tetragonal LaPtAu in P4/nmm by r²SCAN+rVV10 → bulk elastic modulus 107 GPa
cubic KNaBa2F6 in Fm-3m by r2SCAN meta-GGA → ΔH_f -3.38 eV/atom
trigonal KNbV2O8 in P-3m1 by r²SCAN+rVV10 → magnetic moment 0.00 μB per atom
monoclinic NiCoF6 in C2/m by r²SCAN+U → ΔH_f -1.96 eV/atom
tetragonal Na3PS4 in P-421c by HSE06 hybrid DFT → theoretical minimum direct energy gap 3.37 eV [experiment: band gap 4.05 eV (powder, UV-vis diffuse reflectance)]
hexagonal Na4Cu4Se3S in P63/mmc by DD-r²SCANH with spin-orbit coupling → energy by which the lowest direct gap exceeds the band gap with the DD-r2SCANH functional 0.00 eV
monoclinic LuCu5S4 in P2/m, treated as non-magnetic by DFT (PBE) → density ρ 6.09 g/cm3, atomisation energy per atom 3.99 eV/atom [experiment: LuCu5S4 (hexagonal Cu5RTe4 type): density 5.77 g/cm³ (direct density measurement)]
tetragonal Li6Ca2N in P4/mmm by r²SCAN+rVV10 → density ρ 1.14 g/cm3, ΔE vs. competing phases 78 meV atom⁻¹, atomisation energy per atom 2.34 eV/atom, electronic DOS g(E_F) 0.47 per eV per atom